| compound | symmetry | case | lab value | functional | remark | result |
|---|---|---|---|---|---|---|
| PbHf | Pm-3m | - | - | r²SCAN | - | volume 23 Å³/atom |
| ordered Sn<sub>0.25</sub>Ge<sub>0.125</sub>Si<sub>0.625</sub> | Cm | - | - | LDA | doubtful: it includes the strain energy of another functional's geometry | formation energy 0.1 eV/atom |
| ordered Si<sub>2.5</sub>Ge<sub>0.5</sub>P<sub>4</sub> | Pm | - | - | PET-OMAD-S (machine-learned potential) | without LO-TO splitting | highest zone-center phonon frequency 546 cm-1 |
| ordered Sn<sub>0.125</sub>Si<sub>0.375</sub>Ge<sub>0.5</sub> | Pmm2 | +1% isotropic strain within the (001) plane | - | GFN1-xTB (tight binding) | - | energy relative to the unstrained cell 1.518 meV/atom; mean in-plane stress, positive in tension 0.997 GPa |
| SiGe | Cm | - | - | PBEsol | - | volume 21 Å³/atom |
| ordered WGe<sub>0.5</sub>Si<sub>1.5</sub> | P2/m | - | - | PET-OMat-S (machine-learned potential) | - | shear modulus (Hill average) 147.0 GPa; Young's modulus (Hill average) 354.8 GPa; Poisson's ratio (Hill average) 0.206; longitudinal speed of sound in a polycrystal 6.212 km/s; transverse speed of sound in a polycrystal 3.779 km/s; elastic Debye temperature 514.5 K |
| SnMnAg<sub>2</sub>S<sub>4</sub> | I-42m | - | - | PBEsol | - | volume 23 Å³/atom |
| WMoGe2Si2 | Cm | +2.4% biaxial strain in the (010) plane | - | PET-OMAD-S (machine-learned potential) | - | volume 15 Å³/atom |
| yttrium tantalate | P-4m2 | - | YTaO4 (P2/c): volume 12.25 Å³/atom (diffraction) | MACE-MPA-0 (machine-learned potential) | - | volume 12 Å³/atom |
| ZnFeAsCl | Cm | +1.2% isotropic strain within the (001) plane | - | LDA | - | net magnetic moment 0.0 μB/atom |
| paraelectric LN | - | pressurized to 16 GPa | LiNbO3 (R-3c) at ambient pressure: volume 10.29 Å³/atom (diffraction) | SevenNet-0+D3(BJ) (machine-learned potential) | - | volume 10 Å³/atom |
| B<sub>6</sub>N<sub>5</sub>P | P-62m | pressurized to 1.5 GPa | - | GFN1-xTB (tight binding) | - | volume 9 Å³/atom |
| Cu<sub>3</sub>Ru | P-6m2 | - | - | MACE-MPA-0 (machine-learned potential) | - | formation energy 0.2 eV/atom |
| TaBaSbO<sub>6</sub> | F-43m | - | - | PBEsol | - | static dielectric constant 20 |
| dicesium trisulfide | Cmc2<sub>1</sub> | - | - | HSE06 | - | computed smallest direct gap 2.439 eV |
| ZrPtSi4 | Amm2 | - | - | RPBE | doubtful: it includes the strain energy of another functional's geometry | formation energy -0.2 eV/atom |
| NbTaV2Si4 | Pmmm | - | - | PBEsol | - | computed band gap 0.0 eV |
| hexagonal-diamond germanium | P6<sub>3</sub>/mmc | uniaxial strain ε = +1% along [11-20] | unstrained Ge (Fd-3m): volume 22.64 Å³/atom (298 K, diffraction) | PBE | - | volume 24 Å³/atom |
| ordered W<sub>0.5</sub>Mo<sub>0.5</sub> | Cmmm | - | - | AM05 | - | lowest optical phonon at the zone centre (negative if imaginary) 145.6 cm⁻¹ |
| cubic Rb2MoCl6 | Fm-3m, #225 | - | - | r²SCAN | - | density of states within about 0.2 eV of the Fermi level 0.644 states/eV per atom; spin polarisation near the Fermi level 100 %; largest spin moment on one atom 1.746 μB |
| lanthanum yttrium oxide | Cm | - | - | PBEsol | doubtful: it includes the strain energy of another functional's geometry | formation energy -3.5 eV/atom |
| Sn<sub>2</sub>CuAg<sub>5</sub> | Pmm2 | uniaxial strain ε = -0.5% along [010] | - | PBE | - | volume 19 Å³/atom |
| MgScGaO4 | R3m | - | - | PBEsol | - | mean electron effective mass 0.41 m_e |
| TiNbCu3 | I4mm | - | - | PBEsol | - | density of states within about 0.2 eV of the Fermi level 0.605 states/eV per atom; spin polarisation near the Fermi level 0.37 %; largest spin moment on one atom 0.186 μB |
| Zn<sub>3</sub>Mg<sub>3</sub>S<sub>5</sub>Te | P3m1 | - | - | HSE06@PBE | - | computed smallest direct gap 1.320 eV |
| PdCoBaAs<sub>2</sub> | I-4m2 | - | - | MACE-MPA-0 (machine-learned potential) | not the ground state | lowest optical phonon at the zone centre (negative if imaginary) 62.43 cm⁻¹ |
| AuLiNa<sub>6</sub>S<sub>4</sub> | C2/m | - | - | revPBE | - | computed smallest direct gap 3.005 eV |
| Bi<sub>3</sub>Ag<sub>5</sub>Sb<sub>4</sub> | Pmm2 | - | - | PET-MAD-S 1.6 (machine-learned potential) | - | formation energy 0.2 eV/atom |
| NbBiLi<sub>2</sub>O<sub>6</sub> | R3 | - | - | PBE | - | volume 11 Å³/atom |
| PdCo | P-6m2 | - | PdCo (phase not stated): saturation moment per atom 1.16 μB | revPBE | - | net magnetic moment 1.1 μB/atom |
| La<sub>2</sub>KRbS<sub>4</sub> | C2/m | - | - | PET-OMat-S+D3(BJ) (machine-learned potential) | - | volume 29 Å³/atom |
| α-tin(II) sulfide | Pnma | uniaxial strain ε = +0.5% along [001] | unstrained SnS (Pnma): volume 24.31 Å³/atom (diffraction) | rev-vdW-DF2 | - | volume 25 Å³/atom |